Relaxed structures from a DFT study of In2O3 (Ia-3) with Cl on 1.04% of the O sites (4.8×10²⁰ cm⁻³); periodic array of neutral dopants, at the undoped r2SCAN lattice

They can include metastable forms, forms that only their symmetry keeps from distorting, and reference structures, such as a clean host or a free molecule. Many lattices were held, and may come from another functional.

A doped cell (1 Cl, 64 In and 95 O atoms), relaxed in r2SCAN on the undoped crystal's lattice:
160
Lattice="0 10.1568 10.1568 10.1568 0 10.1568 10.1568 10.1568 0" pbc="T T T"
O 8.74 8.81 0.968
O 6.059 6.489 1.343
O 3.742 4.11 1.427
In 7.968 10.149 2.543
In 7.29 5.06 2.553
In 5.093 7.597 2.877
In 10.149 12.702 2.888
O 4.105 1.431 3.736
O 6.073 3.636 3.745
O 3.749 6.035 3.658
O 9.197 8.738 3.736
O 6.43 9.166 3.65
O 11.493 11.134 3.652
O 1.416 3.746 4.115
O 6.515 6.404 4.112
O 8.724 11.499 4.109
In 5.072 0.007 5.076
In 7.644 2.861 5.102
In 5.086 5.064 5.078
In 10.161 5.067 5.105
In 2.556 7.265 5.079
In 7.631 7.957 5.071
In 5.098 10.113 5.086
In 10.158 10.162 5.08
In 12.691 12.358 5.078
O 6.512 1.34 6.047
O 3.647 3.741 6.047
O 8.741 6.434 6.047
O 11.578 8.813 6.048
O 6.482 11.492 6.047
O 4.113 6.5 6.421
O 6.056 8.718 6.425
O 11.129 11.582 6.416
O 9.189 13.816 6.412
O 9.146 3.71 6.528
O 6.408 4.107 6.507
O 11.5 6.037 6.51
O 1.339 6.075 6.502
O 8.815 9.195 6.499
O 13.898 11.131 6.501
In 5.074 2.543 7.276
In 10.156 7.625 7.275
In 2.876 5.08 7.614
In 7.919 5.131 7.618
In 7.279 10.157 7.618
In 12.356 10.158 7.61
In 17.449 10.163 7.602
In 7.964 15.235 7.619
In 5.087 7.605 7.962
In 15.244 7.616 7.962
In 10.158 12.7 7.95
In 10.023 2.699 8.257
O 6.401 6.059 8.749
O 3.774 9.171 8.75
O 13.899 9.182 8.721
O 8.813 11.136 8.724
O 11.495 14.269 8.726
O 8.8 0.994 8.767
O 11.484 4.166 8.798
O 9.176 6.524 8.823
O 0.991 8.74 8.807
O 11.133 8.732 8.813
O 6.039 11.581 8.813
O 16.205 11.579 8.809
O 14.264 13.815 8.818
O 9.191 16.669 8.822
O 3.643 6.421 9.188
O 13.818 6.415 9.189
O 6.504 8.823 9.187
O 16.681 8.817 9.174
O 11.58 11.497 9.178
O 8.732 13.899 9.181
O 8.627 3.831 9.324
In 12.703 7.959 10.139
In 15.241 10.145 10.135
In 10.156 10.161 10.141
In 7.618 12.361 10.146
In 12.69 13.036 10.149
In 12.703 2.888 10.174
In 10.149 5.142 10.208
In 7.603 7.287 10.165
In 2.546 7.948 10.179
In 5.09 10.158 10.17
In 17.727 12.337 10.197
In 5.085 15.232 10.157
In 10.153 15.231 10.154
In 15.215 15.242 10.164
In 7.619 17.426 10.163
In 10.163 20.306 10.165
O 11.605 6.424 11.14
O 8.735 8.827 11.104
O 3.649 11.495 11.123
O 13.82 11.492 11.105
O 6.505 13.892 11.127
O 16.635 13.901 11.138
O 11.571 16.577 11.126
O 11.119 3.658 11.503
O 6.038 6.504 11.502
O 4.107 8.737 11.5
O 14.283 8.71 11.479
O 9.182 11.577 11.487
O 19.348 11.583 11.495
O 11.12 13.806 11.489
O 8.8 6.069 11.6
O 11.495 9.181 11.571
O 6.41 11.139 11.572
O 16.576 11.102 11.58
O 13.88 14.26 11.584
O 8.819 16.191 11.593
O 11.501 19.342 11.579
In 10.168 7.602 12.316
In 15.255 12.703 12.313
In 5.08 12.702 12.361
In 10.153 17.768 12.362
In 13.073 10.117 12.649
In 12.361 5.072 12.711
In 7.925 10.149 12.659
In 2.878 10.163 12.701
In 17.419 15.237 12.702
In 12.345 15.253 12.682
In 10.166 12.676 13.025
In 15.221 17.778 13.041
O 9.104 8.625 13.822
O 6.404 9.192 13.81
O 11.561 11.107 13.782
O 14.377 11.513 13.821
O 18.962 14.273 13.809
O 13.889 16.207 13.812
O 11.133 6.522 13.898
O 16.185 13.81 13.9
O 8.839 14.231 13.852
O 11.115 16.649 13.905
O 8.758 11.441 14.239
O 11.61 13.894 14.232
O 13.82 8.801 14.256
O 16.65 16.577 14.262
O 13.802 18.977 14.268
In 10.158 9.946 15.016
In 12.936 12.446 15.002
In 10.151 5.09 15.232
In 17.766 13.038 15.235
In 15.254 15.261 15.245
In 12.691 17.432 15.235
In 7.575 7.944 15.25
O 11.596 8.858 16.193
O 13.843 13.911 16.192
O 18.883 16.582 16.209
Cl 10.963 11.827 16.453
O 8.836 9.194 16.611
O 13.845 11.14 16.601
O 14.264 16.666 16.581
O 16.203 18.898 16.579
O 16.581 14.264 16.665
In 10.149 7.625 17.434
In 15.238 12.695 17.434
In 12.431 10.099 17.817
In 13.039 15.244 17.782
O 16.579 16.202 18.89
O 14.246 13.811 18.961
O 11.576 11.513 19.308
